Calculated properties

crystal; symmetry; system; method; remark; result; experimental value
Ga2TeS; P63mc; at 4 GPa; rVV10; without LO-TO splitting; top zone-centre optical mode 311 cm-1; -
BaAuNiGa; No. 160; -; HSE06; -; lowest zone-center optical phonon frequency (negative if imaginary) 29.33 cm-1; -
CdHOBr; No. 186; -; PBEsol; without LO-TO splitting; top zone-centre optical mode 3544 cm-1; -
Zr3Cu2; I4/mmm; at 4 GPa; HSEsol; -; volume per atom 17.5 A^3/atom; -
SrPdTe; No. 109; -; LDA; doubtful: it includes the strain energy of another functional's geometry; formation energy from the elements -1.10 eV per atom; -
stannite Cu2ZnSiS4; -; -; PBEsol; -; bulk modulus B 92 GPa; -
tetragonal ZrO2; -; under uniaxial strain of -2% in the [001] direction; HSE06; -; calculated E_gap 5.53 eV; unstrained ZrO2 (tetragonal, P42/nmc): band gap = 5.8 eV
Hf4ZnO2S; No. 187; -; MACE-MPA-0 (machine-learned potential); -; formation energy from the elements -1.53 eV per atom; -
MgYCu4; No. 216; -; rSCAN; -; near-Fermi-level density of states (DOS, window half-width ≈ 0.2 eV) 0.408 states/eV per atom; -
Ag2PS3; No. 44; -; HSE06; -; lowest zone-center optical phonon frequency (negative if imaginary) 44.12 cm-1; -
CdMg5S4Te2; P3m1; -; r²SCANh; -; volume per atom 26.4 A^3/atom; -
hexagonal CdS; -; -; PET-OMat-S+D3(BJ) (machine-learned potential); -; volume per atom 25.2 A^3/atom; volume = 25.12 Å³/atom (diffraction)
Mn5Fe3; No. 155; -; PBEsol; doubtful: the cell and its end members may not have kept one structure; alloy formation energy referenced to the Pm-3n phases of manganese and iron 38.40 meV/atom; -
Sr2PtNi3; R-3m; -; MACE-MPA-0 (machine-learned potential); -; formation energy from the elements -0.27 eV per atom; -
Mg2SeTe; No. 160; -3.6% biaxial strain in (0001), no Poisson relaxation; r2SCAN; -; "nearest-neighbor distance averaged over all atoms 2.575 Å; shortest Te–X distance (X in the first shell) 2.686 Å; longest Te bond length in the first coordination shell 2.734 Å"; -
Hf3ScTa4Ga4; No. 107; -; PET-OMat-S (machine-learned potential); -; volume per atom 19.0 A^3/atom; -
Y3Zr2TiN6; No. 12; -; AM05; -; near-Fermi-level density of states (DOS, window half-width ≈ 0.4 eV) 0.296 states/eV per atom; -
Nb2TiMo; No. 216; with the lattice vectors of Nb2WMo; LDA; -; "near-Fermi-level density of states (DOS, window half-width ≈ 0.2 eV) 1.414 states/eV per atom; average electron speed at the Fermi level 4.644 10⁵ m/s"; -
Sc2NbVSi2; No. 115; -; optB88-vdW; doubtful; net spin moment 0.12 μB per atom; -
MgVI3Br; No. 12; -; vdW-DF-cx; -; largest atomic spin magnetic moment 2.619 μB; -
Fr2Tl3InCl6; Amm2; -; PBEsol; doubtful: the cell and its end members may not have kept one structure; energy relative to the composition-weighted average of FrTl2Cl3 and FrIn2Cl3 in their I4/mmm forms -2.673 meV/atom; -
YSH; P-6m2; +1.6% biaxial strain in the (11-20) plane, other dimensions held; r2SCAN; -; "ΔE vs. the undeformed cell 5.364 meV/atom; average of the two in-plane principal stresses (tension taken as positive) 3.591 GPa"; -
HfAuCuIn; No. 216; -; PET-OMat-S (machine-learned potential); -; bulk modulus B 123 GPa; -
PbSi3Ge4; R3m; -; PBEsol; -; formation energy from the elements 0.15 eV per atom; -